DFT results

| formula | space group | system | measured | theory | remark | result |
|---|---|---|---|---|---|---|
| Cu2MgS4Sn | I-4 | -0.75% uniaxial deformation along [001] | - | GGA-PBEsol | - | harmonic average of the effective mass of holes over crystal directions 0.244 m0; E_strain 0.170 meV/atom; uniaxial tensile stress (negative in compression) -0.319 GPa |
| gray tin (Sn) | - | - | volume 34.19 Å³/atom (diffraction) | PET-OMAD-S (machine-learned potential) | - | mean atomic volume 34.8 Å³/atom |
| BiPbSbSn | R3m | - | - | r²SCAN | - | DOS near EF (about ±0.2 eV) 0.500 states/eV per atom; mean magnitude of the group velocity on the Fermi surface 6.773 10⁵ m/s |
| Ga2LiNaTe4 | P-421m | - | - | GGA-PBEsol | - | ΔEf -0.43 eV atom⁻¹ |
| Ge2HfO8Ti | Pm | +2.4% uniaxial deformation along [010] | - | GGA-PBEsol | - | longest O bond length in the first coordination shell 2.417 Å |
| NiCuIn4 | I422 | on the lattice of AgCuIn4 | - | GGA-PBE | doubtful: the k-mesh, or the interpolation on it, may be too coarse | DOS near EF (about ±0.2 eV) 0.549 states/eV per atom |
| GeO4Si | Cmmm | - | - | r²SCAN | doubtful: it includes the strain energy of another functional's geometry | ΔEf -2.29 eV atom⁻¹ |
| Br3Cl3V2 | - | two-dimensional crystal | - | GGA-PBE | - | net magnetization 0.50 μB per atom |
| As2S3 | - | two-dimensional crystal | - | PBE+D3(BJ) | - | theoretical smallest valence-to-conduction band gap at the same k-point 1.150 eV |
| Sn5C4Ge | P3m1 | - | - | GGA-PBEsol | - | mass density 6.468 g cm⁻³; nearest-neighbor distance averaged over all atoms 2.226 Å; length of lattice vector a 3.505 Å; lattice parameter c 17.24 Å; average first-shell bond length around the Sn site 2.168 Å |
| GaPO4 | I-4 | - | GaPO4 (P3121): volume 12.74 Å³/atom (293 K, diffraction) | PBE+D4 | - | mean atomic volume 14.3 Å³/atom |
| GeNbO4 | R-3m | - | - | LDA (VWN) | - | theoretical bandgap energy 0.00 eV |
| Ba2HfO6Zr | P4/mmm | - | - | SevenNet-l3i5 (machine-learned potential) | - | mean atomic volume 15.1 Å³/atom |
| CdMgO6Sn2 | R3 | -0.75% isotropic strain within the (11-20) plane | - | SevenNet-l3i5+D3(BJ) (machine-learned potential) | - | E_strain 0.958 meV/atom; mean in-plane stress (negative in compression) -1.685 GPa |
| Al3Cd3InO12Sc2 | Cm | - | - | DFT-LDA | doubtful: it includes the strain energy of another functional's geometry | ΔEf -2.60 eV atom⁻¹ |
| BiGePd6 | R-3m | +3% isotropic strain within the (0001) plane | - | LDA (VWN) | - | DOS near EF (about ±0.2 eV) 0.600 states/eV per atom |
| BaCuHfO4 | I4mm | - | - | GGA-PBE | doubtful: it includes the strain energy of another functional's geometry | ΔEf -2.25 eV atom⁻¹ |
| AuCu5I6 | P3m1 | - | - | GGA-PBEsol | - | ΔEf -0.23 eV atom⁻¹ |
| Li3PS2Se2 | Fmm2 | - | - | HSE06@PBE | doubtful: the step to a band edge, which was taken from another method's bands, may not hold here | theoretical smallest valence-to-conduction band gap at the same k-point 2.814 eV |
| Na4Cd2CS2 | P4/mmm | - | - | GGA-PBE | - | mean atomic volume 21.3 Å³/atom |
| CNa2O3 | C2/m | +1.2% isotropic strain within the (001) plane | - | GGA-PBE | - | E_strain 0.957 meV/atom; mean in-plane stress (negative in compression) 1.268 GPa |
| Li2O5Sn2 | Ccc2 | +0.5% uniaxial deformation along [010] | - | GGA-PBEsol | - | longest Sn bond length in the first coordination shell 2.005 Å; ⟨ε⊥⟩ -0.238 % |
| Mg2S5Zn3 | R3m | -1.5% isotropic strain within the (0001) plane | - | PET-MAD-S 1.6+D3(BJ) (machine-learned potential) | - | mean atomic volume 20.1 Å³/atom |
| Nb2O5 | I4/mmm | at 1.5 GPa | Nb2O5 (phase not stated): band gap 3.4 eV (n-type) | HSE06@PBE | - | theoretical bandgap energy 2.92 eV |